CdTaS₂ in P-6m2, #187 by rev-vdW-DF2 -> volume 20.5 Å^3/atom
Ag₂PtBr₆ in R-3, #148 by r2SCAN+rVV10 -> volume 26.0 Å^3/atom
Bi₂TeSeS in R3m, #160 by r2SCAN+rVV10 -> volume 29.9 Å^3/atom
PrPdIn in P-62m, #189 by r2SCAN+rVV10 -> volume 23.2 Å^3/atom
Sm₃SbO₇ in Cmcm, #63 by DFT-r2SCAN -> volume 13.8 Å^3/atom
SrGaGeH in P3m1, #156 by DFT-HSE06 -> volume 19.2 Å^3/atom
Hf2Ta3Re in R-3m by r2SCAN+rVV10 -> volume 18.9 Å^3/atom
NaNO₂ in Imm2, #44 by DFT-r2SCAN -> volume 12.9 Å^3/atom [experimental value: volume = 13.83 Å³/atom (diffraction)]
Hg₂In₄SeS₇ in R3m, #160 by DFT-r2SCAN -> volume 23.8 Å^3/atom
VWP₂ in Imm2, #44 by DFT-PBEsol -> volume 13.6 Å^3/atom
Rb₄SnSi₂Te₆ in C2, #5 by DFT-r2SCAN -> volume 39.1 Å^3/atom
HfTiCu in I4mm, #107 by r2SCAN+rVV10 -> volume 16.7 Å^3/atom
ZnGa₂TiN₄ in P2₁, #4 by DFT-r2SCAN -> volume 11.7 Å^3/atom
Ag₂TaNbO₆ in P2₁, #4 by DFT-r2SCAN -> volume 12.2 Å^3/atom
NaGaBrCl₃ in Cm, #8 by r2SCAN+rVV10 -> volume 27.0 Å^3/atom
Ba₄Sb₂ICl in R-3m, #166 by r2SCAN+rVV10 -> volume 42.0 Å^3/atom